PBE+D3(BJ) run on NaInCl₄ (sodium tetrachloroindate) (space group R3̄m), external pressure of 4.5 GPa finished: volume = 21.6 Å³/atom
PBEsol+D3(BJ) run on ordered In₀.₅Ga₀.₅S₀.₅Se₀.₅, ultrathin sheet (remark: doubtful) finished: ionization energy = 5.99 eV
DFT-PBEsol run on Pb₃Zr₂TiO₉ (space group Pm) finished: volume = 13.9 Å³/atom
SCAN run on cubic CsHgCl₃ finished: longitudinal speed of sound in a polycrystal = 3.255 km/s, transverse speed of sound in a polycrystal = 1.591 km/s, elastic Debye temperature = 171.3 K
DFT (LDA) run on In₂Ga₃B₃N₈ (space group Pm) finished: mean electron effective mass = 0.30 m_e
GFN1-xTB (tight binding) run on NbW₃S₂Se₆ (space group P3m1) finished: volume = 18.0 Å³/atom
PET-OMat-S+D3(BJ) (machine-learned potential) run on ordered InSe₀.₅S₀.₅ (space group P6̄m2) (remark: without LO-TO splitting) finished: highest zone-center phonon frequency = 271 cm-1
DFT-PBE run on NbAs (niobium monoarsenide) (space group P6₃mc) finished: formation energy = 0.09 eV/atom
DFT-PBE run on CuGaBiI (space group P6₃mc) finished: volume = 31.5 Å³/atom
DFT-PBEsol run on NaAgClBr (space group R3m), +0.75% biaxial strain parallel to (0001) finished: energy relative to the unstrained cell = 0.272 meV/atom, mean in-plane stress, positive in tension = 0.316 GPa
PBE+U run on SrCo₇O₉ (space group P4/mmm) finished: largest spin moment on one atom = 2.290 μB
DFT (r2SCAN) run on BaSrHfPbO6 (space group F-43m) finished: lowest optical phonon at the zone centre (negative if imaginary) = -149.5 cm⁻¹
LAK run on ordered NbSe₀.₅Te₁.₅ (space group P3m1) finished: calculated band gap = 0.00 eV
DFT (r2SCAN) run on CaAgGe (space group P6̄2m), +1% biaxial strain parallel to (0001) finished: strain normal to the (0001) plane = -0.836 %
DFT-PBEsol run on LiVO₂ (space group P4/mmm) (remark: not the ground state) finished: density of states within about 0.2 eV of the Fermi level = 0.580 states/eV per atom, mean Fermi velocity = 3.590 10⁵ m/s, spin polarisation near the Fermi level = 57.21 %, shear modulus (Hill average) = 77.11 GPa, Young's modulus (Hill average) = 204.7 GPa, elastic constant C11 = 228.5 GPa
LAK run on B20 MnSi (space group P213), +3% uniaxial strain along [110] finished: net magnetic moment = 1.05 μB/atom; vs measured: unstrained MnSi (cubic B20, P213): saturation moment per atom 0.2 μB (single crystal, SQUID magnetometry)
SCAN run on PdPtNi2Si4 (space group Pm) finished: density of states within about 0.2 eV of the Fermi level = 0.252 states/eV per atom
DFT-PBE run on C40 TaSi2 (space group P6422), -0.75% biaxial strain in the (11-20) plane finished: calculated band gap = 0.00 eV; vs measured: unstrained TaSi2 (P6422): band gap 0 eV (a metal, no gap)
SCAN run on ordered W₀.₅Mo₀.₅S₂, ultrathin sheet finished: electron affinity = 4.32 eV
PBE+D3(BJ) run on ordered VS₁.₅Se₀.₅ (space group P6̄m2), 20% unlike-species pairs, P6̄m2 ordering finished: net magnetic moment = 0.27 μB/atom
revPBE+D3(BJ) run on CuAu-ordered In₀.₅Ga₀.₅P (space group P4̄m2) finished: calculated band gap = 1.12 eV; vs measured: In0.5Ga0.5P (phase not stated): band gap 1.83 eV (p-type)
DFT (LDA) run on TiVW (space group Imma), fixed ZrVW cell finished: density of states within about 0.2 eV of the Fermi level = 1.417 states/eV per atom
DFT (r2SCAN) run on Li₂La₂V₃O₁₀ (space group I4/mmm) finished: net magnetic moment = 0.18 μB/atom
DFT (r2SCAN) run on Ca3PCl3 (space group Pm-3m) finished: hole mass (harmonic mean over directions) = 0.481 m_e
PW91 run on BP (boron monophosphide) (space group F4̄3m), fixed BAs cell finished: mean electron effective mass = 0.32 m_e; vs measured: unstrained BP (zincblende, F-43m): electron mass 0.67 m_e (300 K)
DFT (r2SCAN) run on ZnSe (zinc monoselenide) (space group P3m1) finished: density = 5.273 g/cm³, mean distance to the nearest neighbour = 2.453 Å, lattice constant a = 4.004 Å, lattice constant c = 26.19 Å, mean distance from the Se site to its 4 nearest neighbours = 2.453 Å; vs measured: ZnSe (F-43m): density 5.26 g/cm³ (theoretical density)
DFT-PBEsol run on L12 AuCu3 (space group Pm-3m), +1% uniaxial strain along [001] finished: volume = 12.8 Å³/atom; vs measured: unstrained AuCu3 (Pm-3m): volume 13.08 Å³/atom (diffraction)
revPBE run on Pt2Ir2GeSi3 (space group Pm) finished: volume = 15.4 Å³/atom
SevenNet-0 (machine-learned potential) run on CsAg₂In₂As₃ (space group P4̄m2) finished: volume = 28.1 Å³/atom
GLLB-SC run on rhombohedral germanium(II) telluride, -1.5% (112̄0) biaxial strain, out-of-plane dimension fixed finished: calculated smallest direct gap = 0.569 eV
DFT-PBE run on In₃As₂Sb (space group Imm2), uniaxially strained by -3% along [100], zero transverse strain finished: mean distance to the nearest neighbour = 2.689 Å, shortest distance from Sb to its first shell of neighbours = 2.801 Å, longest distance from Sb to its first shell of neighbours = 2.843 Å
MACE-MPA-0 (machine-learned potential) run on WReS6 (space group P4/m) (remark: without LO-TO splitting) finished: highest zone-center phonon frequency = 339 cm-1